## TiGeO4 (Cmmm), (010) surface, 6.4 Å film
GGA-PBEsol results
ionization potential: 7.88 eV

## chalcopyrite CuInSe2 (I-42d), (110) surface, 4.1 Å film
GGA-PBEsol results
ionization potential: 5.32 eV
measured: CuInSe2 (I-42d): ionisation energy = 5.65 eV (single crystal, (011) face, photoelectron spectroscopy)

## stishovite (SiO2) (P42/mnm), (110) surface, 12.0 Å film
PW91 results
ionization potential: 8.05 eV
measured: SiO2 (amorphous): ionisation energy = 9.4 eV

## 3R-tungsten disulfide (R3m), isolated sheet, 1 monolayer
PBE+D3(BJ) results
ionization potential: 5.65 eV
measured: WS2 (R3m): ionisation energy = 5.74 eV (film, 1 layer)

## 1T-HfS2 (P-3m1), sheet, 4 layers
vdW-DF-cx results
ionization potential: 6.35 eV

## LiCuClBr (P3m1), (11-20) surface, 3.9 Å film
GGA-PBEsol results
ionization potential: 5.16 eV

## (001) rutile tin dioxide surface, t_film = 8.1 Å
LDA results
ionization potential: 6.50 eV
measured: SnO2 (rutile, P42/mnm): ionisation energy = 8.5 eV

## (010) titanium orthosilicate surface (Cmmm), t_film = 9.5 Å
r²SCAN results
ionization potential: 7.71 eV

## SnPtS2Se2 (C2/m), isolated sheet, 2 ML
GGA-PBE results
ionization potential: 5.35 eV

## (10-11) magnesium metagermanate ilmenite surface, t_film = 8.2 Å
GGA-PBEsol results
ionization potential: 5.89 eV

## (11-20) ferroelectric lithium niobate surface, t_film = 7.7 Å
HSE results
ionization potential: 8.23 eV

## (110) tetragonal germanium disulfide surface (I-42d), t_film = 9.8 Å
HSE06@PBE results
ionization potential: 7.39 eV

## (100) GaAl4P5 surface (I-4), t_film = 17.3 Å
GGA-PBEsol results
ionization potential: 5.58 eV

## NaNCO (R3m), (11-20) surface, 5.2 Å film
LDA results
ionization potential: 6.21 eV

## HgZnTe2 (R3m), (11-20) surface, 6.7 Å film
RPBE results
ionization potential: 5.03 eV

## (0001) alpha-quartz germanium dioxide surface (P3221), t_film = 9.6 Å
GGA-PBEsol results
ionization potential: 8.29 eV

## ε-indium monoselenide (P-6m2), isolated sheet, 3 ML
LDA results
ionization potential: 5.54 eV

## (010) Sc2GeHfO7 surface (Cm), t_film = 4.4 Å
BLYP results
ionization potential: 5.61 eV

## (11-20) In2PSb surface (R3m), t_film = 4.4 Å
GGA-PBE results
ionization potential: 4.93 eV

## berndtite (tin disulfide) (P-3m1), isolated sheet, 5 ML
vdW-DF-cx results
ionization potential: 6.62 eV
measured: SnS2 (P-3m1): ionisation energy = 6.54 eV

## In2S3 (R-3c), (0001) surface, 11.9 Å film
HSE06@PBE results
ionization potential: 7.38 eV

## (010) GST surface (Cm), t_film = 6.0 Å
GGA-PBEsol results
ionization potential: 4.37 eV

## rhombohedral bismuth triiodide, isolated sheet, 3 ML
PBEsol+D3(BJ) results
ionization potential: 6.39 eV
measured: BiI3 (R-3): ionisation energy = 6.3 eV (film, ultraviolet photoelectron spectroscopy)

## (100) hafnium germanate surface (Cmmm), t_film = 13.0 Å
GGA-PBEsol results
ionization potential: 7.94 eV